Computed values

Compound & Symmetry & System & Method & Remark & Highest zone-center phonon [cm⁻¹] & measured \\
\hline
tin platinum oxide (SnPtO4) & I4_1md, #109 & - & GGA-PBEsol & without LO-TO splitting & 767 & - \\
yttrium scandium aluminum oxide (Y2ScAlO6) & R-3, #148 & - & PET-OMat-S (machine-learned potential) & without LO-TO splitting & 688 & - \\
intermetallic TaW3 & Immm, #71 & (001) biaxial strain, ε = +2% & rev-vdW-DF2 & without LO-TO splitting & 209 & - \\
HfAg3S4 & P-43m & - & vdW-DF2 & without LO-TO splitting & 335 & - \\
calcium gold arsenide (CaAuAs) & P6_3mc, #186 & fixed CaAuSb cell & BEEF-vdW & doubtful; without LO-TO splitting & 181 & - \\
intermetallic Zr3Au6Fe2Co & C2/m, #12 & fixed Zr3Ir6Fe2Co cell & r²SCAN & without LO-TO splitting & 262 & - \\
InSrClBr2 & P2_1/m, #11 & (001) biaxial strain, ε = +1.2% & GGA-PBEsol & without LO-TO splitting & 181 & - \\
LaSn & Cmcm & - & r²SCAN & without LO-TO splitting & 142 & - \\
indium selenide (InSe) & C2/m, #12 & -4.5% [001] uniaxial strain, lateral dimensions fixed & r2SCAN+D3(BJ) & doubtful: it relaxed to a cell whose proportions differ from the given one's by over 8%; without LO-TO splitting & 227 & unstrained InSe (gamma (layered), R3m): highest zone-centre phonon = 227 cm⁻¹ (Raman) \\
intermetallic YPd2Al3 & P6/mmm, #191 & ε_biax = +3% in the (10-10) plane, all other strains zero & HISS & without LO-TO splitting & 407 & - \\
magnesium beryllium zinc sulfide (MgBe2ZnS4) & P-42m, #111 & - & HSE & without LO-TO splitting & 566 & - \\
HgCuNaGeSSe3 & P1, #1 & - & SevenNet-0 (machine-learned potential) & without LO-TO splitting & 335 & - \\
intermetallic Zr4RuPd & P4/mmm, #123 & - & SevenNet-l3i5 (machine-learned potential) & doubtful: it relaxed to a cell whose proportions differ from the given one's by over 8%; without LO-TO splitting & 178 & - \\
zinc-blende MgSe & F-43m, #216 & ε_biax = +2.25% in the (111) plane, all other strains zero & PBEsol+D3 & without LO-TO splitting & 269 & - \\
Al3P2N & P-4m2, #115 & - & PET-MAD-S 1.6 (machine-learned potential) & without LO-TO splitting & 602 & - \\
Pt5Al & P4/mmm & - & HSE & without LO-TO splitting & 352 & - \\
gold silver bromide (AuAgBr6) & R-3, #148 & - & WC & doubtful: it relaxed to a cell whose proportions differ from the given one's by over 8%; without LO-TO splitting & 198 & - \\
intermetallic FeCd2Ag & P4/mmm, #123 & (001) biaxial strain, ε = +1% & GGA-PBEsol & without LO-TO splitting & 203 & - \\
intermetallic AuNiIn & F-43m, #216 & - & r²SCAN & without LO-TO splitting & 169 & - \\
intermetallic VMo2 & C2/m, #12 & - & r²SCAN & without LO-TO splitting & 283 & - \\
rubidium sodium iridium oxide (Rb2NaIrO6) & Fm-3m, #225 & - & GGA-PBEsol & without LO-TO splitting & 774 & - \\
intermetallic AgRhPdZn & F-43m, #216 & - & PET-MAD-S 1.6 (machine-learned potential) & without LO-TO splitting & 204 & - \\
magnesium mercury sulfide (Mg3HgS4) & Cmmm, #65 & - & r²SCAN & without LO-TO splitting & 319 & - \\
Sc3BiS2Te4 & R3m, #160 & - & r2SCAN+D3(BJ) & without LO-TO splitting & 279 & - \\
manganese hafnium oxide (MnHfO3) & R-3, #148 & - & GGA-PBEsol & without LO-TO splitting & 626 & - \\
Ga2SiSe & I-42d, #122 & - & GGA-PBEsol & without LO-TO splitting & 407 & - \\
beryllium zinc sulfide (BeZn3S4) & I-42m, #121 & - & PET-OMat-S+D3(BJ) (machine-learned potential) & without LO-TO splitting & 538 & - \\
strontium hafnium platinum oxide (Sr2HfPtO6) & C2/m, #12 & (001) biaxial strain, ε = +3% & GGA-PBEsol & without LO-TO splitting & 773 & - \\
W2OF8 & C2/m, #12 & (001) biaxial strain, ε = +1.2% & r2SCAN+rVV10 & without LO-TO splitting & 859 & - \\
zirconium nitride (ZrN) & P-62m, #189 & (0001) biaxial strain, ε = +1.2% & HSE & without LO-TO splitting & 683 & - \\
cadmium zinc sulfide (CdZnS2) & P-4m2, #115 & - & GGA-PBEsol & without LO-TO splitting & 307 & - \\
NbRu2Al & Fm-3m & -1.6% uniaxial strain along [001] & GGA-PBEsol & without LO-TO splitting & 321 & - \\